Calculations on wurtzite AlN (P63mc) with PBE yield an atomic volume of 10.7 Å³/atom. In the lab, AlN (P63mc) shows a volume of 10.43 Å³/atom (diffraction). Calculations on SnNbS<sub>2</sub>Se<sub>2</sub> (No. 10) with LDA yield an atomic volume of 22.2 Å³/atom. Calculations on InAsCrO6 (P312) with PW91 yield an atomic volume of 10.8 Å³/atom. With PBE+D3(BJ), we obtain for BiTaS2Se2 (Cm) an atomic volume of 23.9 Å³/atom. Calculations on TaFe3 (Fm-3m) with RPBE yield an atomic volume of 13.2 Å³/atom. With r2SCAN, we obtain for Ir<sub>2</sub>MoZrSi<sub>2</sub> (No. 31) an atomic volume of 15.0 Å³/atom. Calculations on ordered Cs<sub>0.5</sub>Rb<sub>0.5</sub>CdBr<sub>3</sub> (No. 225) with MACE-MPA-0 (machine-learned potential) yield an atomic volume of 35.6 Å³/atom. Calculations on rock-salt PbTe (Fm-3m) with PET-MAD-S 1.6 (machine-learned potential) yield an atomic volume of 35.1 Å³/atom. Experiment gives PbTe (Fm-3m) a volume of 33.73 Å³/atom (diffraction). With PBE, we obtain for Pb4SnGe (P4/mmm) an atomic volume of 33.4 Å³/atom. Calculations on AlCuNi (No. 156) with EAM (force field) (remark: doubtful: it relaxed to a cell whose proportions differ from the given one's by over 8%) yield an atomic volume of 13.1 Å³/atom. Calculations on WTaC<sub>2</sub> (No. 25) with PET-MAD-S 1.6 (machine-learned potential) yield an atomic volume of 11.0 Å³/atom. With PET-OMAD-S (machine-learned potential), we obtain for wurtzite zinc(II) oxide (No. 186) an atomic volume of 11.8 Å³/atom. As measured, it has a volume of 11.90 Å³/atom (293 K, diffraction). With PET-MAD-S 1.6+D3(BJ) (machine-learned potential), we obtain for ordered Cd<sub>0.5</sub>Zn<sub>0.5</sub>Te (No. 122) an atomic volume of 31.1 Å³/atom. With PET-OMat-S (machine-learned potential), we obtain for wurtzite gallium(III) nitride an atomic volume of 11.8 Å³/atom. In experiments on it, the volume is 11.52 Å³/atom (diffraction). With PBEsol, we obtain for NbTiZrN<sub>3</sub> (No. 44) an atomic volume of 10.6 Å³/atom. Calculations on ordered LiMg<sub>0.25</sub>Hg<sub>0.75</sub> (No. 229) with PBE yield an atomic volume of 18.5 Å³/atom.